Computed values

We ran SCAN+rVV10 on MoS$_3$SeTa (#156) and found that its N(E) within ~0.2 eV of E$_F$ is 0.405 states/eV per atom.
We ran MS0 on Ag2PbCl4 (C2/m) and found that its calculated energy band gap is 3.0 eV.
When C$_3$Si$_2$Zr (#25) is calculated with LDA (remark: doubtful: it includes the strain energy of another functional's geometry), the formation energy is 0.0 eV per atom.
We ran PBEsol on delafossite CuAlO2 (R-3m) and found that its lowest zone-center optical phonon frequency (negative if imaginary) is 152.2 cm^-1, its direction-averaged lattice contribution to the thermal conductivity at 300 K is 61.43 W/(m K), its phonon thermal conductivity perpendicular to the c-axis at 300 K is 55.17 W/(m K), its lattice thermal conductivity parallel to c (300 K) is 73.94 W/(m K) and its Tr(κ$_L$)/3 at 300 K with zero isotopic mass variance is 62.31 W/(m K). Measurements on CuAlO2 (R-3m) find a thermal conductivity of 3.5 W/(m K) (delafossite, 298 K) and a thermal conductivity of 3.5 W/(m K) (delafossite, 298 K, bulk material).
We ran r²SCAN on CuHfNiRh (#47) (+1.6% (001) biaxial strain) and found that its N(E) within ~0.2 eV of E$_F$ is 0.253 states/eV per atom, its Fermi-surface average of v$_F$ is 3.314 10⁵ m/s and its mean in-plane stress (negative in compression) is 4.466 GPa.
We ran HSE06+D3 on Cl$_3$Sn (#12) (8 GPa) (remark: doubtful: the cells may differ in a second way, such as a distortion that only some of them made, so their differences needn't come from the stated change) and found that its lowest zone-center optical phonon frequency (negative if imaginary) is 23.27 cm^-1.
We ran AM05 on MgO2 (Pa-3) (+3% uniaxial strain along [001]) and found that its lowest zone-center optical phonon frequency (negative if imaginary) is 212.5 cm^-1.
We ran PET-OMat-S (machine-learned potential) on L21 AlCo$_2$Nb (+1.5% [001]/[110] shear strain) (remark: without LO-TO splitting) and found that its highest-frequency Γ mode without LO–TO splitting is 312 cm^-1.
When HfS$_3$Se$_3$Ti$_2$ (#156) is calculated with rVV10, the incompressibility is 38 GPa.
When Cr$_4$Ru (#87) (-2% (001) biaxial strain) is calculated with HSE06, the N(E) within ~0.2 eV of E$_F$ is 0.672 states/eV per atom, the E(ε) − E(0) is 18.36 meV/atom and the mean in-plane stress (negative in compression) is -13.10 GPa.
We ran MACE-MPA-0+D3(BJ) (machine-learned potential) on AuI$_7$PbSn (#1) and found that its volume is 38 Å^3/atom.
When SbSc$_4$Te$_4$ (#12) (uniaxial [001] strain of -1%) is calculated with r²SCAN, the longest Te bond length in the first coordination shell is 2.969 Å and the mean lateral strain ε$_{lat}$ is 0.254 %.
When Cd$_5$Pt (#65) (in the unit cell of PtAu$_5$) is calculated with HSE06 (remark: without LO-TO splitting), the highest-frequency Γ mode without LO–TO splitting is 192 cm^-1.
We ran PET-OMat-S (machine-learned potential) on SnPbGe2Si8 (P1) and found that its formation energy is 0.1 eV per atom.
We ran r²SCAN on ordered Cs$_{0.5}$K$_{0.5}$NaSe (#99) and found that its volume is 32 Å^3/atom.
We ran r²SCAN on BiO$_7$Y$_3$ (#63) and found that its m$_e$* is 0.65 m_0.
We ran r2SCAN+D3(BJ) on SiF4 (I-43m) and found that its lowest zone-center optical phonon frequency (negative if imaginary) is 136.3 cm^-1.
We ran HSE06+D3 on I$_2$OTa (#12) and found that its lattice constant a is 15.85 Å, its cell length b is 3.862 Å, its lattice parameter c is 7.441 Å, its mass density is 6.813 g cm⁻³, its mean distance to the closest neighbouring atom is 2.374 Å and its β angle of the conventional unit cell is 105.3 degrees. In experiments on it, a = 15.305, b = 3.863, c = 7.467 Å (single crystal, single-crystal X-ray diffraction, on the paper's own axes).
When InGaAl2N4 (I-4) (-1.5% biaxial strain in the (001) plane) is calculated with optB86b-vdW, the calculated energy band gap is 2.2 eV.
When Cs$_2$I$_4$InNa (#10) is calculated with r2SCAN+rVV10, the formation energy is -1.5 eV per atom.
When Pd4Si (Cmmm) is calculated with TM, the N(E) within ~0.2 eV of E$_F$ is 0.425 states/eV per atom.
We ran HSE06 on Co$_2$Ta$_3$W (#42) (remark: without LO-TO splitting) and found that its highest-frequency Γ mode without LO–TO splitting is 360 cm^-1.
We ran DD-RSH-CAM on CdCs$_2$O$_2$ (#139) and found that its calculated energy band gap is 4.6 eV.
We ran optPBE-vdW on rock-salt GaTe (Fm-3m) (+0.75% biaxial strain in the (001) plane) and found that its N(E) within ~0.2 eV of E$_F$ is 0.465 states/eV per atom, its Fermi-surface average of v$_F$ is 9.912 10⁵ m/s, its E(ε) − E(0) is 0.486 meV/atom and its mean in-plane stress (negative in compression) is 0.543 GPa.